DFT results

formula  space group  case  theory  remark  result  expt.
monoclinic Cs2LiCl3  P21/m  chlorine-site tellurium (7-fold site), 1 in every 12 substituted  DFT-PBE  -  calculated widest gap near the Fermi level 3.039 eV; calculated gap between filled and empty levels 0.287 eV  -
rhombohedral InSe (indium(II) selenide)  R3m  sheet, 3-layer  HSE06@PBE  -  ionization potential 5.8 eV  -
Pb2SeS  P4/mmm  -  DFT-PBE  -  density 7.605 g/cm³; mean distance to the nearest neighbour 3.061 Å; mean distance from S to its 6 nearest neighbours 3.061 Å; mean distance from Se to its 6 nearest neighbours 3.061 Å  -
(100)-oriented orthorhombic Mg2Hg surface  Pnma  film 12.2 angstroms in thickness  DFT (r2SCAN)  -  work function 3.6 eV  -
(010)-oriented monoclinic SnGeSb2Te5 surface  Cm  film 12.4 angstroms in thickness  DFT-PBE  -  surface energy 0.1 J/m2  -
(11-20)-oriented rhombohedral Sn2CGe surface  R3m  film 7.8 angstroms in thickness  DFT-PBEsol  -  surface energy 0.6 J/m2  -
layered LiCoO2  R-3m  (11-20) surface, 7.0 Å film  RPBE  -  surface energy 2.0 J/m2  -
rhombohedral In2NP  R3m  neutral hydrogen interstitial defect, supercell size: 28 atoms  DFT-PBEsol  -  largest shift of a host atom 0.688 Å  -
(111)-oriented cuprite red copper oxide surface  -  film 5.0 angstroms in thickness  DFT-PBEsol  -  ionization potential 5.3 eV  ionisation energy 5.62 eV (cuprite, simple cubic, (111) face, 300 K, photoemission with 6 eV laser light)
Zn5S3Se2  R3m  -  DFT-PBE  -  lattice constant a 3.930 Å; lattice constant c 48.27 Å; density 4.483 g/cm³; mean distance to the nearest neighbour 2.380 Å; shortest distance between two atoms 2.352 Å  -
Sn3GeHfSiN8  Pm  -  PET-OMat-S (machine-learned potential)  doubtful: the cell and its end members may not have kept one structure  energy of mixing from Sn3GeSi2N8 and Sn3GeHf2N8 in the Pm structure -6.311 meV/atom  -
tetragonal ThRu2Ge2  I4/mmm  -  r2SCAN+D3(BJ)+SOC  -  density of states within about 0.2 eV of the Fermi level 0.446 states/eV per atom  -
(010)-oriented monoclinic In3PAsSb surface  Cm  film 4.4 angstroms in thickness  WC  doubtful: it includes the strain energy of another functional's geometry  surface energy 0.5 J/m2  -
monoclinic TaNbS2Se2  Cm  -  rev-vdW-DF2  -  density of states within about 0.2 eV of the Fermi level 0.705 states/eV per atom  -
tetragonal Zr3NbN4  I4/mmm  neutral zirconium vacancy defect (site 3 of 3), 32-atom supercell, elemental reference states  PET-OMat-S (machine-learned potential)  -  formation energy 2.8 eV  -
rhombohedral InGaScAlO6  R3  -  MACE-MPA-0 (machine-learned potential)  -  volume 11 Å³/atom  -